Within PBEsol, a (001) slab of monoclinic CsAuTe₂Se [C2/c] (11.4 Å thick) is found to have a valence band maximum below the vacuum level of 4.66 eV.
Within PBEsol, a substitutional In impurity at the Sn site (4-fold site) in tetragonal Ba₂Ag₄Sn₃Bi [P-4m2] (1 in every 12 substituted) is found to have a substitution energy of 0.17 eV.
Within r²SCAN, the (11-20) surface of WAlN2 [P3m1] (4.5 Å film) is found to have a calculated band gap of 0.26 eV.
A neutral Ga-on-Zn antisite in tetragonal LiZn₂GaSe₄ [I-42m] (40 atoms per supercell, pure elements as reference) was studied in PBEsol, where its E_f equals 1.22 eV.
Within PET-MAD-S 1.6 (machine-learned potential), Cu3Ge [I4/mmm] is found to have an E_f of 0.04 eV/atom.
A (10-11) slab of trigonal BaZn₂Sb₂ [P-3m1] (10.5 Å thick) was studied in HSE12s, where its calculated smallest direct gap equals 1.063 eV.
Within HSE06, a substitutional Ce impurity at the Zr site in cubic BaZrO₃ [Pm-3m] (1 in every 7 substituted) is found to have a calculated largest eigenvalue gap in the neighborhood of the Fermi level of 4.499 eV and a calculated electronic gap between occupied and empty levels of 4.499 eV. Measurements on undoped BaZrO3 (perovskite, Pm-3m) find a band gap of 5.0 eV (powder, optical spectroscopy).
The (100) surface of Cd4HgO5 [C2/m] (14.4 Å film) was studied in r2SCAN+D3(BJ), where its electron affinity equals 4.71 eV.
tetragonal Sc₄CuAuAg₆ [I4mm] was studied in r²SCAN, where its density equals 8.317 g/cm³, its average nearest-neighbour interatomic distance equals 2.851 angstrom, its unit-cell edge length a equals 4.960 angstrom, its lattice parameter c equals 17.66 angstrom, its average distance from Au to its 10 nearest neighbors equals 2.876 angstrom and its average distance from Cu to its 10 nearest neighbors equals 2.865 angstrom.
A (110) slab of tetragonal Hf₂VPt [P4/mmm] (9.2 Å thick) was studied in PBEsol+SOC (remark: doubtful: the run may have ended in a false, metastable or unconverged electronic or spin state), where its work function Φ equals 4.27 eV.
The (100) surface of CaNiAgGe [P4/nmm] (7.9 Å film) was studied in PBEsol, where its γ_surf equals 0.86 J/m².
A substitutional Mo impurity at the Ru site in cubic VMnRuZn [F-43m] (1 in every 8 substituted) was studied in r²SCAN (remark: doubtful), where its substitution energy equals 0.81 eV.
The (111) surface of VCr [Fd-3m] (13.3 Å film) was studied in PBEsol, where its density of electronic states g(E) within roughly 0.2 eV on either side of the Fermi level equals 0.874 states/eV per atom.
A substitutional Cs impurity at the K site (12-fold site) in tetragonal K₃CrO₈ [I-42m] (1 in every 6 substituted) was studied in PBEsol, where its substitution energy equals 0.22 eV.
tetragonal Nb₄CrN₅ [I4/m] was studied in HSE06, where its calculated band gap equals 0.00 eV.
Within HSE06+D3, a nanosheet of monoclinic Bi₃SbS₂Te₄ [Pm] (number of layers: 1) (remark: doubtful) is found to have a valence band maximum below the vacuum level of 5.41 eV.
Ga2TeS5 [P1] was studied in PBEsol, where its static relative permittivity equals 13.4.
Within r²SCAN, a neutral Al-on-Sb antisite in Al5P4Sb [I-4] (40-atom cell) is found to have a net spin magnetization integrated over the cell of 2 Bohr magnetons and a largest atomic spin magnetic moment of 0.375 Bohr magnetons.
Sr2In4O7N [P1] (close pair) was studied in PBEsol, where its net spin magnetization integrated over the cell equals 2 Bohr magnetons, its largest atomic spin magnetic moment equals 0.733 Bohr magnetons and its defect–defect interaction energy (negative if attractive) equals -0.198 eV.
Within HSE06, tetragonal EuGa₄ [I4/mmm] is found to have a magnetic moment of 1.40 Bohr magnetons per atom. Experiment gives it a saturation moment per atom of 1.4 μB (BaAl4-type tetragonal, single crystal, in a saturating field, 2 K, isothermal magnetisation).
Within PBEsol, a neutral N vacancy in HgZnC4N4Se4 [P1] (28-atom cell) (remark: doubtful: it relaxed to a cell whose proportions differ from the given one's by over 8%) is found to have a net spin magnetization integrated over the cell of 1 Bohr magnetons and a largest atomic spin magnetic moment of 0.337 Bohr magnetons.
A substitutional Sn impurity at the C site in orthorhombic Si₂CN₄ [Aea2] (1 in every 4 substituted) was studied in r²SCAN, where its calculated largest eigenvalue gap in the neighborhood of the Fermi level equals 2.271 eV and its calculated electronic gap between occupied and empty levels equals 2.271 eV.
orthorhombic Co₄Ni [Immm] was studied in HSE06 (remark: doubtful: the cells may be in different spin or electronic states, so their differences needn't come from the stated change), where its density of electronic states g(E) within roughly 0.2 eV on either side of the Fermi level equals 0.330 states/eV per atom, its electron spin polarization in an energy window around E_F equals -33.46 % and its largest atomic spin magnetic moment equals 2.063 Bohr magnetons.
Within SCAN+rVV10, hexagonal Sr₂CaAg₆ [P6/mmm] (remark: doubtful: it includes the strain energy of another functional's geometry) is found to have an E_f of -0.26 eV/atom.
Within r2SCAN+rVV10, orthorhombic LaCoPb₂Si [Fmm2] is found to have a volume per atom of 22.6 Å³ per atom.
tetragonal Pt₃Ag₂ [I4/mmm] was studied in SevenNet-l3i5 (machine-learned potential), where its E_f equals 0.01 eV/atom.
Within r2SCAN+SOC, a (11-20) slab of rhombohedral In₅N₂PAs₂ [R3m] (3.9 Å thick) (remark: doubtful: it includes the strain energy of another functional's geometry) is found to have a γ_surf of 0.38 J/m².
A (11-20) slab of hexagonal GdGa₂ [P6/mmm] (4.2 Å thick) was studied in PBEsol, where its work function Φ equals 3.99 eV.
Within r²SCAN, N substituting for O (6-fold site) in orthorhombic La2CoO4 [Cmce] (1 in 16) is found to have a density of electronic states g(E) within roughly 0.4 eV on either side of the Fermi level of 0.107 states/eV per atom, an electron spin polarization in an energy window around E_F of -77.22 % and a largest atomic spin magnetic moment of 2.413 Bohr magnetons.
Within MS2, tetragonal ZrSn₃O₈ [I-42m] (remark: doubtful: it includes the strain energy of another functional's geometry) is found to have a mixing enthalpy with respect to P42/nmc ZrO₂ and P42/nmc SnO₂ of -6.578 meV/atom.
tetragonal Ti₃MoCu₂ [P4/mmm] was studied in PET-OMat-S (machine-learned potential), where its volume per atom equals 15.0 Å³ per atom.
Within LDA, orthorhombic Li₂SiS₃ [Cmc2₁] is found to have a reciprocal of the direction-averaged inverse hole effective mass of 1.153 m_e.